Calculated properties

vdW-DF-C09 gives NaAgO₂ (space group C2/m) ([010]–[100] shear strain: +3%) (remark: without LO-TO splitting) a highest zone-center phonon of 559 cm⁻¹.

DFT (r2SCAN) predicts that Ga₂AlSbAs₂ (space group Imm2) has an electron effective mass of 0.07 electron masses.

MACE-MPA-0 (machine-learned potential) gives Sc₂In₂AlN₅ (space group R3m) (remark: without LO-TO splitting) a highest zone-center phonon of 599 cm⁻¹.

r²SCAN+D3(BJ) predicts that HfNbSe₄ (space group P2/m) has a volume of 23.3 Å³ per atom.

revPBE+D3 gives As₄S₃Te₃ (space group C2/m) (at a pressure of 3 GPa) a calculated band gap of 0.00 eV.

In experiments on MoRh (phase not stated), the band gap is 0 eV (a metal, no gap). DFT (PBE) predicts that MoRh (space group R-3m) has a calculated band gap of 0.00 eV.

As measured, CaSnO3 (Pm-3m) has a volume of 10.97 Å³/atom (diffraction). DFT (r2SCAN) gives cubic perovskite CaSnO₃ (space group Pm-3m) a volume of 13.0 Å³ per atom.

revPBE predicts that HfNbN₂ (space group P-6m2) (+1% isotropic strain within the (0001) plane) has a density of states within about 0.2 eV of the Fermi level of 0.383 states/eV per atom and a mean Fermi velocity of 4.397 10⁵ m/s.

DFT (r2SCAN) gives Ga3AlS6 (space group R3) a volume of 17.9 Å³ per atom.

DFT (PBEsol) predicts that HfZrGe₂O₈ (space group I-4) (-1% isotropic strain within the (001) plane) has a volume of 10.3 Å³ per atom.

DFT (PBEsol) predicts that Cu₄OS (space group P-43m) has a hole mass (harmonic mean over directions) of 0.338 m_e, an elastic constant C11 of 106.4 GPa, an elastic constant C12 of 97.27 GPa and an elastic constant C44 of -0.91 GPa.

DFT (PBEsol) predicts that Sr₂ScTaO₆ (space group C2/c) (under biaxial strain of +1.5% in the (001) plane, other dimensions fixed) has a mean distance to the nearest neighbour of 2.129 Å, a shortest distance from Sc to its first shell of neighbours of 2.087 Å and a longest distance from Sc to its first shell of neighbours of 2.120 Å.

Experimentally, unstrained FeSi (P213) has a density of 6.1 g/cm³ (300 K). DFT (PBE) predicts that epsilon-FeSi (space group P213) (-2% uniaxial strain along [001]) has a density of 6.395 g/cm³, a mean distance to the nearest neighbour of 2.272 Å, a shortest distance from Si to its first shell of neighbours of 2.272 Å, a longest distance from Si to its first shell of neighbours of 2.772 Å and a mean transverse strain of 0.543 %.

DFT (LDA) predicts that Sc2GaN3 (space group Immm) (+3.6% uniaxial strain along [100]) has a volume of 10.7 Å³ per atom.

DFT (PBE) predicts that a sheet of InSe has a lattice constant a of 4.091 Å, a mean distance to the nearest neighbour of 2.683 Å, a height between the outermost atoms of 5.375 Å, a shortest distance from Se to its first shell of neighbours of 2.683 Å and a longest distance from Se to its first shell of neighbours of 2.683 Å.

PET-MAD-S 1.6 (machine-learned potential) predicts that GeSi₃O₈ (space group Immm) (+1.5% isotropic strain within the (001) plane) has a volume of 8.4 Å³ per atom.